Calculated properties

formula & space group & case & functional & remark & result & expt. \\
\hline
MgSn$_2$S$_3$ & Immm & - & r2SCAN & - & volume 23 Å³/atom & - \\
InAl$_2$GaP$_4$ & Pmm2 & - & B1WC & - & calculated band gap 2.2 eV & - \\
GaAlN$_2$ & R3m & +2% biaxial strain in the (10-10) plane, other dimensions held & HSE06 & - & calculated band gap 3.5 eV & - \\
In$_3$AlP$_3$As & Pmm2 & - & LDA & - & formation energy -0.3 eV/atom & - \\
Au$_3$SnBi$_2$ & I4/mmm & - & HSE06 & - & density of states within about 0.2 eV of the Fermi level 0.413 states/eV per atom & - \\
BiSbTe$_2$I$_2$ & Pm & - & MS1 & doubtful: it includes the strain energy of another functional's geometry & energy of mixing from BiTeI and SbTeI in the P3m1 structure 0.410 meV/atom & - \\
Be$_2$PN$_3$ & Cmc2$_1$ & +1.5% uniaxial strain along [001], other dimensions held & HSE06+BSE & - & refractive index at 589 nm with excitons 2.188 & - \\
MgHgZnCdTe$_4$ & Cm & -1% biaxial strain in the (010) plane & SevenNet-l3i5 (machine-learned potential) & - & lowest optical phonon at the zone centre (negative if imaginary) 21.21 cm⁻¹ & - \\
Al$_2$WO$_6$ & P$\bar{3}$1m & - & PBEsol & - & static dielectric constant 24 & - \\
BaSrCa2O4 & P4/mmm & - & r2SCAN & doubtful: the cell and its end members may not have kept one structure & energy of mixing from BaSr3O4 and BaCa3O4 in the Pm-3m structure 16.72 meV/atom & - \\
Co$_5$Al$_4$Ge & P4/mmm & +1% uniaxial strain along [001], other dimensions held & r2SCAN & - & magnetic moment 0.2 μB/atom & - \\
K$_2$AcScSe$_4$ & P2/m & - & r2SCAN & - & mean electronic relative permittivity 5.135; long-wavelength refractive index (mean over directions) 2.266 & - \\
Cu$_3$Au$_2$Sn & C2/m & -2% biaxial strain in the (010) plane & PET-OMAD-S (machine-learned potential) & - & volume 15 Å³/atom & - \\
Cs$_2$InBr$_5$ & P4/mmm & - & HSE06 & - & lattice constant a 7.872 Å; lattice constant c 5.528 Å; density 3.781 g/cm³; mean distance to the nearest neighbour 2.982 Å; mean distance from Cs to its 10 nearest neighbours 3.927 Å & - \\
Lu$_2$SSe$_2$ & Immm & - & r2SCAN & - & bulk modulus 54 GPa & - \\
CdZnIn4O8 & R3m & +1.6% biaxial strain in the (0001) plane & M08-SO & - & calculated band gap 4.7 eV & - \\
Na$_2$TlBiI$_4$Br$_2$ & P1 & - & DD-PBE0 & - & calculated band gap 3.6 eV & - \\
PbGe2Si7 & R3m & - & GFN1-xTB (tight binding) & - & calculated band gap 0.0 eV & - \\
Cd$_3$Nd & Fm$\bar{3}$m & - & PBEsol & not the ground state & formation energy -0.3 eV/atom & - \\
Cr3Si-type Nb$_3$Sb & - & +2.4% biaxial strain in the (110) plane & r2SCAN & - & resistivity at 300 K 80 μΩ cm & unstrained Nb3Sb (Pm-3n): resistivity 72 μΩ cm (single crystal, 300 K, four-probe ac) \\
Al5N2PSbAs & Cm & - & PET-MAD-S 1.6 (machine-learned potential) & doubtful: the cells may differ in a second way, such as a distortion that only some of them made, so their differences needn't come from the stated change & lowest optical phonon at the zone centre (negative if imaginary) 77.26 cm⁻¹ & - \\
MoPt$_4$ & I4/m & - & PBEsol & - & bulk modulus 298 GPa & - \\
W2NbB2 & P4/mbm & - & PBEsol & - & volume 12 Å³/atom & - \\
TiPtSTe3 & Pm & - & HSE12s & - & calculated band gap 0.0 eV & - \\
Ti$_6$AlSn & P4/mmm & - & HSE06 & - & calculated band gap 0.0 eV & - \\
Au$_2$HgSiSSe$_3$ & Cm & - & WC & doubtful: it includes the strain energy of another functional's geometry & formation energy -0.1 eV/atom & - \\
zinc-blende CdS & F-43m & -2% uniaxial strain along [001] & PET-OMAD-S (machine-learned potential) & - & volume 25 Å³/atom & unstrained CdS (F-43m): volume 24.81 Å³/atom (diffraction) \\
ScO$_2$ & C2/m & -1.5% uniaxial strain along [100] & PET-OMat-S+D3(BJ) (machine-learned potential) & - & energy relative to the unstrained cell 1.714 meV/atom; uniaxial stress, positive in tension -3.297 GPa & - \\
Ti$_3$Nb$_3$Al$_2$C$_4$ & P$\bar{3}$m1 & - & PBEsol & - & density of states within about 0.4 eV of the Fermi level 0.311 states/eV per atom; shear modulus (Hill average) 141.8 GPa; Young's modulus (Hill average) 340.0 GPa; elastic constant C11 390.9 GPa; elastic constant C12 90.87 GPa; elastic constant C13 100.7 GPa & - \\
Hf$_2$MoIn & P4/mmm & - & PBEsol & - & formation energy -0.2 eV/atom & - \\
TiPt$_6$Pd & P4/mmm & at 5 GPa & PET-OMAD-S (machine-learned potential) & without LO-TO splitting & highest zone-center phonon 214 cm-1 & - \\
Li2ZnGeTe4 & I-4 & - & r2SCAN+rVV10 & - & calculated band gap 1.3 eV & - \\